Sr-Au-Bi compound Sr₂AuBi (No. 123), neutral V_Sr, pure-element reservoirs, 32-atom supercell by DFT (PBEsol) => defect formation enthalpy ΔHf 2.30 eV
Ge₂SSe (No. 26), atomically thin sheet, 2L by rev-vdW-DF2 => calculated minimum direct energy gap 1.259 eV; vs measured: bulk Ge2SSe (alloy, Pnma): smallest direct gap 1.38 eV (polarised absorption and photoreflectance)